DFT results

At the PBEsol+SOC level, Zn2Fe3Ge (R-3m) (spins up-up-down) shows a density of states within about 0.2 eV of the Fermi energy of 1.280 states/eV per atom, a largest atomic spin magnetic moment of 1.665 Bohr magnetons, a largest absolute orbital contribution to an atom's magnetic moment of 0.070 Bohr magnetons and an energy referenced to the calculation started from parallel spins of 205.0 meV per Fe atom.
Experiment gives La3 Ni2 O6 (I4/mmm) a = 3.969, c = 19.315 Å (298 K, diffraction). According to DFT (r2SCAN), tetragonal La3 Ni2 O6 (I4/mmm, no. 139) has an a of 3.933 Å, a c of 19.50 Å, a crystallographic density D$_{x}$ of 6.939 g/cm3, an average nearest-neighbor distance of 2.160 Å, a shortest La–neighbor distance in the first coordination shell of 2.353 Å and a longest La–X distance (X = first-shell neighbor) of 2.554 Å.
According to DFT-PBEsol, monoclinic Ag1 Bi1 Ca2 Se4 (P2/m, no. 10) has a ΔE$_{f}$ of -1.06 eV atom⁻¹.
At the DFT (r2SCAN) level, CaCr7O12 (Im-3) (remark: doubtful: it includes the strain energy of another functional's geometry) shows a ΔE$_{f}$ of -2.33 eV atom⁻¹.
According to DFT (r2SCAN), orthorhombic Ag3 Ba3 Cd2 Ga1 Ge6 (F222, no. 22) has a V/N of 23.6 Å³/atom.
According to r2SCAN+rVV10, tetragonal Ag2 Bi2 O4 Se2 Zr1 (I4/mmm, no. 139) has a direction-averaged hole mass m$_{h}$ (harmonic mean) of 0.560 m₀.
According to DFT (r2SCAN), Zr4CoNi (I422) has a single-crystal elastic constant C33 of 162.8 GPa, a single-crystal elastic constant C44 of 27.65 GPa, a ν (Hill average) of 0.407, a polycrystalline P-wave velocity of 4.593 km s⁻¹, a speed of sound (shear waves, polycrystal) of 1.817 km s⁻¹ and a Debye characteristic temperature from elastic data of 232.9 K.
At the DFT (r2SCAN) level, Mg2SSe (C2/c) shows a V/N of 18.9 Å³/atom.
According to DFT (r2SCAN), orthorhombic F5 In1 Nb1 (Imma, no. 74) has a density of states within about 0.4 eV of the Fermi energy of 0.447 states/eV per atom.
According to DFT (r2SCAN), monoclinic Cd2 Lu1 O2 P2 Y1 (P2/m, no. 10) has an average distance from the Cd site to its 7 nearest neighbors of 2.790 Å.
According to DFT (r2SCAN), YLuAu4O8 (I-4) has a ΔE$_{f}$ of -1.48 eV atom⁻¹.
According to hybrid DFT (HSE06), Cs2AgCuBr6 (I4/mmm) (+2% biaxial strain in the (001) plane) (remark: doubtful) has a theoretical bandgap energy of 0.46 eV.